First-principles data

formula, symmetry, case, lab value, method, remark, result
cubic Pb1 Pt7, Fm-3m, "ε_biax = +2% in the (110) plane, all other strains zero", -, DFT (PBEsol), "doubtful: the average over energy may be far from the value at the Fermi level itself, and can even change the other way", N(E) within ~0.2 eV of EF 1.206 states/eV per atom
hexagonal Ag3 Au3 La2 Sr1, P-62m, -, -, DFT (r2SCAN), -, N(E) within ~0.2 eV of EF 0.650 states/eV per atom
tetragonal As3 Bi1 Pd4 Sr2, P-4m2, -, -, optB88-vdW, -, N(E) within ~0.2 eV of EF 0.536 states/eV per atom
hexagonal titanium(II) selenide, P63/mmc, -, -, hybrid DFT (HSE06), -, N(E) within ~0.2 eV of EF 0.344 states/eV per atom
tetragonal Nb1 Ru4 Ta3, I4/mmm, "+1.6% [110] uniaxial strain, lateral dimensions fixed", -, vdW-DF3-opt2, -, N(E) within ~0.2 eV of EF 0.871 states/eV per atom
L12 Fe3Pt, Pm-3m, -, ordered moment 2.7 μB (for Fe), OFR2, -, N(E) within ~0.2 eV of EF 1.075 states/eV per atom; mean magnitude of the group velocity on the Fermi surface 3.097 10⁵ m/s; spin polarization near the Fermi level -64.41 %; maximum atom-resolved spin moment 2.768 μB
rhombohedral Cr1 Mn2 S6 Si1, R3, -, -, hybrid DFT (HSE06), -, N(E) within ~0.2 eV of EF 0.209 states/eV per atom; spin polarization near the Fermi level 100 %; maximum atom-resolved spin moment 4.340 μB
tetragonal Rh2 Sc1 Ti1, P4/mmm, -, -, r2SCAN-L, -, N(E) within ~0.2 eV of EF 0.723 states/eV per atom; mean magnitude of the group velocity on the Fermi surface 3.375 10⁵ m/s
orthorhombic B4 Mn3, Immm, "biaxial ε∥ = -2.4%, (100) plane", "unstrained B4 Mn3 (Immm): ordered moment 0.44 μB (powder, for Mn, Mn at 4(g) site, neutron diffraction)", DFT (PBEsol), -, "N(E) within ~0.2 eV of EF 0.622 states/eV per atom; spin polarization near the Fermi level 5.33 %; maximum atom-resolved spin moment 1.466 μB; energy relative to the unstrained structure 16.39 meV per atom; average in-plane normal stress (+ tensile, − compressive) -13.50 GPa"
monoclinic Ge2 Si3 Ti5, Cm, constrained to the Sn5Si3Ge2 lattice, -, HSE03, -, N(E) within ~0.2 eV of EF 0.712 states/eV per atom
orthorhombic Mo5 Pd1, Cmmm, -, -, WC, -, N(E) within ~0.2 eV of EF 0.920 states/eV per atom
cubic Pt1 W3, Pm-3n, "biaxial ε∥ = +2%, (001) plane", -, TM, -, "N(E) within ~0.2 eV of EF 0.923 states/eV per atom; energy relative to the unstrained structure 25.71 meV per atom; average in-plane normal stress (+ tensile, − compressive) 12.74 GPa"
orthorhombic In1 O1 Ti3, Cmcm, at p = 3 GPa, -, DFT (PBEsol), -, N(E) within ~0.2 eV of EF 0.589 states/eV per atom
ZrAl3-type Pd3In, I4/mmm, -, -, DFT (PBEsol), "doubtful: the average over energy may be far from the value at the Fermi level itself, and can even change the other way", N(E) within ~0.2 eV of EF 0.508 states/eV per atom
trigonal Co3 Fe3 Pt4, P3m1, -, -, rVV10, -, N(E) within ~0.2 eV of EF 1.036 states/eV per atom; spin polarization near the Fermi level -42.70 %; maximum atom-resolved spin moment 2.770 μB
Pb3SiC, Ima2, -, -, DFT (LDA), -, N(E) within ~0.2 eV of EF 0.306 states/eV per atom
MgSc4Ag2Zn, R-3m, -, -, DFT (PBEsol), -, N(E) within ~0.2 eV of EF 1.045 states/eV per atom; GH 31.52 GPa; E_Hill 83.30 GPa; elastic tensor component C11 131.8 GPa; elastic tensor component C12 58.97 GPa; elastic tensor component C13 42.90 GPa
tetragonal antimony dioxide, I41/amd, -, -, TPSS, -, N(E) within ~0.2 eV of EF 0.219 states/eV per atom
RuCu4Al5, C2/m, -, -, DFT (PBEsol), -, N(E) within ~0.2 eV of EF 0.350 states/eV per atom; GH 70.46 GPa; E_Hill 179.9 GPa; νH 0.277; vL (polycrystal) 6.243 km s⁻¹; polycrystalline transverse sound velocity 3.467 km s⁻¹
trigonal Ni2 Si6 Ti1, P-3m1, -, -, HSE12s, -, N(E) within ~0.2 eV of EF 0.292 states/eV per atom
NaGeO, I4/mmm, -, -, DFT (r2SCAN), -, N(E) within ~0.2 eV of EF 0.233 states/eV per atom
tetragonal Ag1 Cu2 I4, P-42m, -, -, HSEsol, -, N(E) within ~0.2 eV of EF 0.589 states/eV per atom
Sr2Rh4NiSb3, P-4m2, -, -, DFT (r2SCAN), -, N(E) within ~0.2 eV of EF 0.652 states/eV per atom; spin polarization near the Fermi level -9.21 %; maximum atom-resolved spin moment 0.785 μB
tetragonal Co5 Pd4, I4/mmm, ferromagnetic configuration, -, DFT (PBEsol), -, N(E) within ~0.2 eV of EF 0.921 states/eV per atom; spin polarization near the Fermi level -70.75 %; maximum atom-resolved spin moment 1.938 μB
B2 ReAl, -, -, -, LAK, -, N(E) within ~0.2 eV of EF 1.021 states/eV per atom; mean magnitude of the group velocity on the Fermi surface 5.690 10⁵ m/s
Mg4RhPdGe2, P-6m2, -, -, DFT (PBEsol), -, N(E) within ~0.2 eV of EF 0.185 states/eV per atom
hexagonal Ag3 Ir2 Sc3, P-62m, -, -, MS-PBEl, -, N(E) within ~0.2 eV of EF 0.436 states/eV per atom
CoNi2Si4, R-3m, -, -, DFT (PBEsol), -, N(E) within ~0.2 eV of EF 0.389 states/eV per atom; GH 65.45 GPa; E_Hill 174.9 GPa; elastic tensor component C11 243.4 GPa; elastic tensor component C12 180.9 GPa; elastic tensor component C13 104.0 GPa
La4TaAs2Te, P2/m, -, -, HSE12, "doubtful: the run may have ended in a false, metastable or unconverged electronic or spin state", N(E) within ~0.2 eV of EF 0.647 states/eV per atom
tetragonal F5 In2 O1 W1, I4mm, -, -, DFT (LDA), -, N(E) within ~0.2 eV of EF 0.602 states/eV per atom
orthorhombic Co5 W1, Cmmm, "biaxial ε∥ = +1.2%, (001) plane", -, DFT (r2SCAN), -, N(E) within ~0.2 eV of EF 0.843 states/eV per atom; spin polarization near the Fermi level -52.64 %; maximum atom-resolved spin moment 1.622 μB
monoclinic Co1 Cr1 Rh1 Se4, Cm, -, -, DFT (PBEsol), -, N(E) within ~0.2 eV of EF 0.679 states/eV per atom; spin polarization near the Fermi level 11.49 %; maximum atom-resolved spin moment 2.482 μB